Computed values

rhombohedral ordered Cd₀.₂Zn₀.₈Se (R3m)
functional: HSE
calculated smallest direct gap: 1.940 eV
measured: Cd0.2Zn0.8Se (alloy, zincblende, F-43m): band gap = 2.37 eV (film, 300 K, spectroscopic ellipsometry)

BaTl2Se4 (Cccm)
functional: rev-vdW-DF2
energy of formation: -0.74 eV/atom

weberite-type TaLa₃O₇, -1% uniaxial strain parallel to [010]
functional: r²SCAN
remark: without LO-TO splitting
top optical phonon: 841 cm-1

hexagonal Mn₂N (dimanganese nitride) (P6₃/mmc)
functional: r²SCAN
calculated band gap: 0.00 eV